First-principles data

* Ge5SSeTe3 in Cm, no. 8: PET-OMAD-S (machine-learned potential) average volume per atom 24.1 Å^3/atom
* wolframite-type NiMoO4 in P2/c, -2% biaxial strain in the (010) plane: GGA-PBEsol (remark: not the ground state) average volume per atom 10.0 Å^3/atom
* Y2Pt2Ni in Immm: GGA-PBEsol average volume per atom 19.3 Å^3/atom
* Ga2S3 in I41md, no. 109: SCAN+rVV10 average volume per atom 23.9 Å^3/atom [lab value: Ga2S3 (Cc): volume = 21.34 Å³/atom (294 K, diffraction)]
* AgInSn2 in P4/mmm: r2SCAN+SOC average volume per atom 24.3 Å^3/atom
* SnAlLa in P-6m2, no. 187: MACE-MPA-0 (machine-learned potential) average volume per atom 26.8 Å^3/atom
* CoAsO4 in C2/m: HSE06+D3(BJ) average volume per atom 10.1 Å^3/atom
* GaBNSb in P3m1, no. 156: PET-OMat-S (machine-learned potential) average volume per atom 15.6 Å^3/atom